Simulation summary

[LDA] rock-salt HoBi (remark: not the ground state): net magnetic moment = 2.0 μB per atom
[PBEsol] cubic SbO₂ [Fm-3m]: bulk modulus = 176 GPa [lab value: SbO2 (β): bulk modulus = 105 GPa]
[GFN1-xTB (tight binding)] trigonal Si₆CGe₅ [P3m1], (0001)-plane biaxial strain: +1.5%: volume = 21 Å³ per atom
[PBE] orthorhombic VO₂ [Pmc2₁], (001)-plane biaxial strain: +1.5% (remark: not the ground state): lattice constant a = 3.031 Å, lattice constant b = 4.629 Å, lattice constant c = 9.474 Å, density = 4.144 g/cm³, mean distance to the nearest neighbour = 1.835 Å, shortest distance from V to its first shell of neighbours = 1.789 Å [lab value: unstrained VO2 (P21/c): density = 4.654 g/cm³]
[PBE+U] rhombohedral K₂Co₃TiF₁₂ [R-3m]: lattice constant a = 7.318 Å, lattice constant c = 18.99 Å
[MS2] monoclinic V₂Ti₂CN [Pm] (remark: doubtful: it includes the strain energy of another functional's geometry): formation energy = -0.9 eV per atom
[HSE06] InOCl, freestanding sheet: ionization potential = 8.7 eV
[PBEsol] cubic Ta₂C [Fd-3m] (remark: doubtful: it includes the strain energy of another functional's geometry): formation energy = -0.5 eV per atom [lab value: Ta2C (P-3m1): formation enthalpy = -200.4 kJ/mol (powder, 298 K, torsion-effusion CO equilibrium pressures at 1740-1900 K)]
[MACE-MPA-0+D3(BJ) (machine-learned potential)] tetragonal BiOBr (remark: without LO-TO splitting): highest zone-center phonon frequency = 472 cm⁻¹
[PET-MAD-S 1.6 (machine-learned potential)] rhombohedral ordered Mg₀.₂Zn₀.₈S [R3m], pressure: 16 GPa: volume = 17 Å³ per atom
[PET-OMat-S (machine-learned potential)] monoclinic Ta₄Co₇Ag [C2/m]: bulk modulus = 203 GPa
[LDA] trigonal SnTaS₂Se₂ [P3m1]: density of states at the Fermi level = 0.486 states/eV per atom
[LDA] monoclinic ordered NiCl₁.₅Br₀.₅ [C2/m]: net magnetic moment = 0.7 μB per atom
[rev-vdW-DF2] GaAl2B3N6 [P3m1], at 6 GPa: volume = 8 Å³ per atom
[PBEsol] 2H-CuInO2 [P63/mmc], -1% biaxial strain in the (0001) plane (remark: doubtful): shortest distance from Cu to its first shell of neighbours = 1.839 Å, longest distance from Cu to its first shell of neighbours = 1.839 Å
[PBEsol] MgZn7O8 [C2/m], -0.5% biaxial strain in the (001) plane: longest distance from Mg to its first shell of neighbours = 2.121 Å, strain normal to the (001) plane = 0.515 %
[LDA] rhombohedral Sb₂Te₃ [R-3m], +3% equibiaxial strain in (0001), other strain components zero (remark: without LO-TO splitting): highest zone-center phonon frequency = 156 cm⁻¹ [lab value: unstrained Sb2Te3 (rhombohedral, R-3m): highest zone-centre phonon = 165 cm⁻¹ (Raman spectroscopy)]
[PBEsol] tetragonal Li₃SbO₄ [I4/mmm]: hole mass (harmonic mean over directions) = 1.231 m_e
[PBE] K3Ta2NbO9 [P4/mmm], +4.5% shear strain between [100] and [001]: calculated band gap = 1.5 eV
[rev-vdW-DF2] SnGe4S3Te2 [R3m]: mean electron effective mass = 0.34 electron masses
[PBEsol] monoclinic ordered Ta₀.₅Nb₀.₅SbO₅ [Pm], (001)-plane biaxial strain: +1.2%: longest distance from Nb to its first shell of neighbours = 2.244 Å, strain normal to the (001) plane = -0.931 %
[rSCAN] CrPSe₄, freestanding sheet: ionization potential = 5.7 eV
[PBEsol] Fe2Co3Ni3 [Pmmm], +3% biaxial strain in the (001) plane: density of states within about 0.2 eV of the Fermi level = 0.854 states/eV per atom, spin polarisation near the Fermi level = -57.53 %, largest spin moment on one atom = 2.651 μB, mean in-plane stress, positive in tension = 5.705 GPa
[PBE] Ruddlesden-Popper Sr2ZrO4 [I4/mmm] (remark: doubtful): mean electron effective mass = 0.54 electron masses